{"compound": "trigonal Te", "system": "under 4 GPa pressure", "measured": "Te (P3121) at ambient pressure: volume 33.94 Å³/atom (diffraction)", "method": "LDA", "volume per atom [Å^3/atom]": 28.8}